Computed values

Task: estimate the PBEsol result for M-YTaO4 in C2/c.
Answer: ρ 7.641 g/cm3, mean nearest-neighbor separation 1.966 angstrom, unit-cell edge length a 6.937 angstrom, unit-cell parameter b 10.90 angstrom, cell length c 5.043 angstrom and β angle of the conventional unit cell 130.4 deg
When it is measured, b = 10.922 Å (powder X-ray diffraction, on the paper's own axes). When YTaO4 (phase not stated) is measured, the density is 7.5 g/cm³ (Nb-activated phosphor).

Q: What does HSE06@PBE give for CdSnO3 in Pnma?
A: The calculated smallest valence-to-conduction band gap at the same k-point is 2.146 eV.
Experimentally, CdSnO3 (Pnma) has a band gap of 3.0 eV (powder).

Task: estimate the PBEsol result for RuCoSi₄ (ruthenium cobalt silicide) in #123 (remark: doubtful: it includes the strain energy of another functional's geometry).
Answer: E_form -0.45 eV atom⁻¹

Q: What does HSE06@PBE give for Zr₂HfSiO₈ in #82 (at 5 GPa)?
A: The calculated band gap is 6.18 eV.

Task: estimate the PBEsol result for Li2VAlO4 in P2/m.
Answer: calculated band gap 0.00 eV

Q: What does SevenNet-0 (machine-learned potential) give for NiAl2 in Fm-3m?
A: The atomic volume is 14.9 Å³ per atom.

Task: estimate the rev-vdW-DF2 result for Zr₃Ge₃N₈ in #146.
Answer: calculated band gap 1.16 eV

Task: estimate the optB88-vdW result for CdPTe3 in C2/m.
Answer: E_form -0.05 eV atom⁻¹

Task: estimate the PET-MAD-S 1.6 (machine-learned potential) result for ZrTaSi₂ (zirconium tantalum silicide) in #11.
Answer: lowest q = 0 optical phonon frequency ν_opt (minus sign if imaginary) 110.5 1/cm

Q: What does PBEsol give for K₂ZrWO₆ (potassium zirconium tungsten oxide) in #123 (-2.4% biaxial strain in the (100) plane)?
A: The atomic volume is 12.7 Å³ per atom.

Q: What does PBEsol give for intermetallic TbCuIn in #189 (-1.5% biaxial strain in the (0001) plane)?
A: The atomic volume is 20.2 Å³ per atom.

Task: estimate the PBE result for MoReTe₄ (molybdenum rhenium telluride) in #187 (at 1.5 GPa) (remark: doubtful: the k-mesh, or the interpolation on it, may be too coarse).
Answer: Fermi-level density of states 0.599 states/eV per atom and spin polarisation in the vicinity of the Fermi level 43.43 %